Q: What does HSE give for K2Ga2As3 (space group P2_1/c) (+2.25% [100] uniaxial strain, lateral dimensions fixed)?
A: The mean distance to the nearest neighbour is 2.712 Å, the shortest distance from K to its first shell of neighbours is 3.199 Å and the longest distance from K to its first shell of neighbours is 3.798 Å.

Q: What does rev-vdW-DF2 give for W3ZrS6Te2 (space group Imm2) (remark: doubtful: it includes the strain energy of another functional's geometry)?
A: The formation energy is -0.86 eV per atom.

Q: What does r²SCAN give for layered perovskite Sr2RuO4 (space group I4/mmm)?
A: The lattice constant a is 3.855 Å, the lattice constant c is 12.84 Å, the density is 5.926 g/cm³, the mean distance to the nearest neighbour is 2.119 Å, the shortest distance from O to its first shell of neighbours is 1.927 Å and the longest distance from O to its first shell of neighbours is 2.082 Å.
Experiment gives Sr2RuO4 (I4/mmm) a = 3.875, c = 12.728 Å (K2NiF4 type) and a density of 5.911 g/cm³ (K2NiF4 type).

Q: What does optB86b-vdW give for Mo5Pt3Ni2 (space group Cm) (at a pressure of 10 GPa)?
A: The density of states within about 0.2 eV of the Fermi level is 0.831 states/eV per atom.

Q: What does r2SCAN+rVV10 give for CS2 (space group Pa-3)?
A: The hole mass (harmonic mean over directions) is 1.602 m_e, the shear modulus (Hill average) is 3.54 GPa, the Young's modulus (Hill average) is 9.17 GPa, the elastic constant C11 is 10.89 GPa and the elastic constant C12 is 5.73 GPa.

Q: What does GGA-PBEsol give for B2Al5P7 (space group R3m) (at a pressure of 2 GPa)?
A: The hole mass (harmonic mean over directions) is 0.362 m_e.

Task: estimate the DFT-LDA result for TaMoCo3Cu (space group R3m).
Answer: net magnetic moment 0.00 μB per atom

Q: What does rVV10 give for C6H2Cl2N2O (space group P212121)?
A: The lowest optical phonon at the zone centre (negative if imaginary) is 19.09 cm⁻¹.

Task: estimate the optB88-vdW result for Ca2In (space group Pnma) (+2% equibiaxial strain in (001), other strain components zero).
Answer: density of states within about 0.4 eV of the Fermi level 0.826 states/eV per atom, energy relative to the unstrained cell 5.312 meV/atom and mean in-plane stress, positive in tension 1.278 GPa

Q: What does SCAN+rVV10 give for RuNi2Pt2Pd (space group P4/mmm) (+2% biaxial strain in the (001) plane) (remark: doubtful)?
A: The calculated band gap is 0.00 eV.

Q: What does HSE give for Mn2Zn5Ga (space group Pbam)?
A: The density of states within about 0.4 eV of the Fermi level is 0.348 states/eV per atom, the spin polarisation near the Fermi level is -28.76 % and the largest spin moment on one atom is 4.141 μB.

Task: estimate the r2SCAN+D3(BJ) result for bismuth sulfobromide (BiSBr) (space group Pnma) (keeping the BiSI lattice) (remark: doubtful).
Answer: hole mass (harmonic mean over directions) 1.976 m_e

Q: What does GGA-PBEsol give for Pb2HgSe2Te (space group Cm)?
A: The bulk modulus is 33 GPa.

Q: What does GGA-PBEsol give for MgHg3SeTe3 (space group R3m)?
A: The bulk modulus is 42 GPa.

Q: What does TM give for K2TaAlO6 (space group P4/mmm) (P4/mmm atomic arrangement with 67% mixed pairs)?
A: The density of states within about 0.4 eV of the Fermi level is 0.639 states/eV per atom.

Q: What does GGA-PBEsol give for YLuSb (space group P4/nmm)?
A: The elastic constant C33 is 154.3 GPa, the elastic constant C44 is 36.02 GPa, the Poisson's ratio (Hill average) is 0.255, the longitudinal speed of sound in a polycrystal is 3.925 km/s, the transverse speed of sound in a polycrystal is 2.250 km/s and the elastic Debye temperature is 250.3 K.

Task: estimate the WC result for BeMnS2 (space group I-42d).
Answer: net magnetic moment 0.00 μB per atom

Q: What does rVV10 give for C24H16F4I2N2 (space group P-1)?
A: The volume is 11.2 Å³ per atom.
When it is measured, the volume is 11.66 Å³/atom (173 K, diffraction).

Q: What does r²SCAN give for CrSn2 (space group P6_222)?
A: The volume is 22.4 Å³ per atom.
Experimentally, CrSn2 (Fddd) has a volume of 19.68 Å³/atom (diffraction).

Q: What does GGA-PBEsol give for Mg4CdHgS6 (space group P1) (keeping the Mg4CdHgSe6 lattice)?
A: The mean electron effective mass is 0.20 electron masses.

Q: What does r²SCAN give for chalcopyrite AgGaSe2 (space group I-42d) (+2.25% shear strain between [110] and [001])?
A: The hole mass (harmonic mean over directions) is 0.246 m_e, the energy relative to the unstrained cell is 0.840 meV/atom and the shear stress is 0.483 GPa.

Q: What does r2SCAN+D3(BJ) give for Zr4S5Se2Te (space group P3m1) (at a pressure of 2 GPa)?
A: The lattice constant a is 3.604 Å, the lattice constant c is 24.56 Å, the density is 4.874 g/cm³, the mean distance to the nearest neighbour is 2.626 Å, the shortest distance from Se to its first shell of neighbours is 2.678 Å and the longest distance from Se to its first shell of neighbours is 2.678 Å.

Q: What does vdW-DF2 give for lead oxalate (PbC2O4) (space group C2/c) (+0.8% isotropic strain within the (010) plane) (remark: doubtful)?
A: The mean electron effective mass is 2.92 electron masses.

Task: estimate the HSE result for Cu3HgTe4 (space group P-43m).
Answer: calculated band gap 0.00 eV

Q: What does GGA-PBEsol give for SrCu3Ge4O12 (space group Im-3)?
A: The volume is 9.6 Å³ per atom.

Q: What does rMS-RPBEl give for Ti2PdNi3Al2 (space group P3m1)?
A: The density of states within about 0.2 eV of the Fermi level is 0.673 states/eV per atom.

Task: estimate the optB88-vdW result for Re5Al (space group Cmmm).
Answer: formation energy 0.08 eV per atom

Q: What does WC give for ScHfBi (space group P4/nmm)?
A: The density of states within about 0.2 eV of the Fermi level is 0.858 states/eV per atom.

Q: What does vdW-DF2 give for LaBi (space group Fm-3m)?
A: The formation energy is -1.10 eV per atom.
In the lab, it shows a formation enthalpy of -53 kcal/mol (NaCl type).

Task: estimate the SOGGA result for ZrTiSn2Se2 (space group P4mm) (remark: without LO-TO splitting).
Answer: highest zone-center phonon frequency 271 cm⁻¹

Task: estimate the PET-OMat-S (machine-learned potential) result for TaMoV2GeSi (space group Pm).
Answer: shear modulus (Hill average) 77.27 GPa, Young's modulus (Hill average) 204.2 GPa, Poisson's ratio (Hill average) 0.322, longitudinal speed of sound in a polycrystal 5.708 km/s, transverse speed of sound in a polycrystal 2.928 km/s and elastic Debye temperature 398.4 K

Q: What does GGA-PBEsol give for TiMnO3-II (at a pressure of 7.5 GPa)?
A: The volume is 10.1 Å³ per atom.
Experiment gives TiMnO3 (R-3) at ambient pressure a volume of 10.89 Å³/atom (diffraction).